DFT results

Compound  Symmetry  Case  Theory  Remark  Result  expt.
Ti3Zn2Cd  #65  -  MACE-MPA-0 (machine-learned potential)  -  atomic volume 17 Å^3/atom  -
LiBa2CuO4  #123  -  HSE  -  Γ-point frequency of the computational cell's topmost phonon branch 562.6 cm^-1  -
MgCdZn3Te5  Imm2  -  DFT-LDA  -  atomic volume 29 Å^3/atom  -
YAgF4  P4/mmm  on the lattice of LaAgF4  HSE  -  average nearest-neighbor distance ⟨d_NN⟩ 2.427 Å; average of the 8 shortest interatomic distances from the Y site 2.380 Å  -
cubic TiC  -  +0.5% uniaxial strain along [110]  HSE  -  atomic volume 10 Å^3/atom  unstrained TiC (Fm-3m): volume = 10.13 Å³/atom (diffraction)
Cs2ZrCl4Br2  #12  -  GGA-PBEsol  doubtful  electron effective mass m* 2.06 mₑ  -
BaTe3  #63  -  r²SCAN  -  Hill-averaged shear modulus G_H 6.79 GPa; Hill-averaged Young's modulus 17.90 GPa; ν_VRH 0.317; longitudinal wave speed c_L in a polycrystal 2.216 km/s; transverse sound velocity v_t of the polycrystalline aggregate 1.146 km/s; Debye temperature from elastic constants 110.1 K  -
Au2HgCl2Br2  #5  -  r²SCAN  -  directionally averaged hole effective mass (harmonic mean) 1.577 mₑ  -
Ta3W2Mo  #65  -  HISS  -  calculated VBM–CBM gap 0.0 eV  -
Mg3Hg3Zn2O8  #99  -  HSE  -  calculated VBM–CBM gap 0.0 eV  -
AuIn3As2Te2  P-4m2  -  OFR2  -  atomic volume 30 Å^3/atom  -
HgCd4SSe4  R3m  -  HSE12s  -  lowest q = 0 optical phonon frequency ν_opt (minus sign if imaginary) 22.68 cm^-1  -